{"formula": "Ca3Pd9B2Ge", "sg": "P-3m1", "case": "S substituting for B, 1 in 4", "xc": "r²SCAN+SOC", "density of states within about 0.4 eV of the Fermi energy [states/eV per atom]": 0.312}
{"formula": "CoNi5", "sg": "P4/mmm", "xc": "PBEsol+DMFT", "largest persistent d-electron local moment in the paramagnet [μB]": 1.103, "largest instantaneous d-electron local moment [μB]": 1.703, "ratio of the quasiparticle effective mass to the band mass": 2.336}
{"formula": "MgAl₂Se₄", "sg": "R3̄m", "case": "nanosheet, N = 2 layers", "xc": "r²SCAN+D3(BJ)", "computed band gap [eV]": 1.9}
{"formula": "NiAs-type PtSn", "sg": "P63/mmc", "case": "Lu substituting for Pt, 1 in 16", "xc": "r2SCAN", "unit cell dimension a [Å]": 4.161, "lattice parameter c [Å]": 5.549, "average distance from the impurity site to the 8 nearest atoms [Å]": 2.911, "lattice volume change on a per-atom basis [%]": 2.487}
{"formula": "beta-Si₃N₄", "case": "Pb_{Si} defect, 16.7% Pb-doped", "xc": "HSE06", "unit cell dimension a [Å]": 7.774, "lattice parameter c [Å]": 2.993, "average distance from the impurity site to the 4 nearest atoms [Å]": 2.053, "lattice volume change on a per-atom basis [%]": 9.602}
{"formula": "Nb₂WSi₂(100) surface", "sg": "P4/mbm", "case": "d_slab = 13.1 Å", "xc": "HSE06", "density of states within about 0.2 eV of the Fermi energy [states/eV per atom]": 0.333}
{"formula": "CaScPt₂Al", "sg": "I4̄m2", "case": "Al_{Sc}× defect, periodic cell with 25 atoms", "xc": "PBEsol", "density of states within about 0.4 eV of the Fermi energy [states/eV per atom]": 0.529}
{"formula": "WC-type NbN", "sg": "P6̄m2", "case": "Mo_{Nb} defect, 25% Mo-doped", "xc": "rev-vdW-DF2", "density of states within about 0.4 eV of the Fermi energy [states/eV per atom]": 0.273}
{"formula": "MgZn₂O₃", "sg": "Amm2", "case": "Sn_{Zn} defect (site 3 of 4), 1 out of 8", "xc": "HSE06", "computed largest spacing between adjacent energy levels near the Fermi level [eV]": 1.470, "computed highest occupied to lowest unoccupied eigenvalue gap [eV]": 1.470, "observed": "MgZn2O3 (alloy, P63mc): band gap 3.99 eV (film, optical transmission)"}
{"formula": "PbGe3Si14C2", "sg": "Pm", "xc": "r2SCAN", "mean atomic volume [Å³ per atom]": 19}
{"formula": "Pt₂Pd₃Cu(110) surface", "sg": "P4/mmm", "case": "d_slab = 7.8 Å", "xc": "PBEsol", "specific surface energy [J/m2]": 2.0}
{"formula": "Sr₄Cu₄Bi₃Sb", "sg": "Imm2", "xc": "r2SCAN", "mean Sb–neighbor distance (3 nearest neighbors) [Å]": 2.611}
{"formula": "MgLi₂SiSeS₃", "sg": "Cm", "xc": "PET-OMat-S (machine-learned potential)", "vt (polycrystal) [km/s]": 2.881, "Debye temperature (elastic) [K]": 346.2}
{"formula": "Ca4Ag2Ga", "sg": "R-3m", "xc": "HISS", "computed band gap [eV]": 0.0}
{"formula": "Hf₆In₅Sb(010) surface", "sg": "Cmmm", "case": "d_slab = 6.6 Å", "xc": "PBEsol", "density of states within about 0.2 eV of the Fermi energy [states/eV per atom]": 0.887}
{"formula": "Rh₅Sn", "sg": "Cmmm", "case": "Va_{Rh}× defect (site 1 of 3), Rh-rich environment, 36 atoms per supercell", "xc": "PBEsol", "formation energy [eV]": 1.1}
{"formula": "In₃Te₄", "sg": "R3̄m", "case": "Ga_{In} defect (site 1 of 2), 1 out of 12", "xc": "HSE06+D3(BJ)", "substitution energy E_sub [eV]": 0.3}
{"formula": "La6Ir2CoAu", "sg": "R3", "case": "Mn substituting for Ir (next to 1 Co and 6 La), 1 in 6", "xc": "HISS", "density of states within about 0.4 eV of the Fermi energy [states/eV per atom]": 0.690, "spin polarisation of the electronic states near the Fermi level [%]": -7.63, "total magnetic moment per cell [μB]": 2.644, "max. atomic spin moment ms [μB]": 4.364}
{"formula": "Hf₂Co₂In(100) surface", "sg": "P4/mbm", "case": "d_slab = 10.6 Å", "xc": "HSE06", "electron work function [eV]": 3.5}
{"formula": "MgHgS₂", "case": "(010)-oriented slab, ca. 9 Å thick, in the ordered crystal's own setting", "xc": "HISS+SOC", "computed band gap [eV]": 2.7}
{"formula": "YPt₄Ga₂Al", "sg": "R3̄m", "xc": "mBEEF", "density of states within about 0.4 eV of the Fermi energy [states/eV per atom]": 0.267}
{"formula": "Pt₂Ni₃(101) surface", "sg": "I4/mmm", "case": "d_slab = 5.3 Å", "xc": "PBEsol", "electron work function [eV]": 5.2}
{"formula": "SrNiSn₂Ge", "sg": "I4mm", "case": "Va_{Ge}× defect, 25-atom supercell, referenced to the pure elements", "xc": "PET-OMat-S (machine-learned potential)", "formation energy [eV]": 1.2}
{"formula": "V3N2", "sg": "R-3c", "case": "(0001) surface, 9.4 Å film", "xc": "OFR2", "electron work function [eV]": 5.1}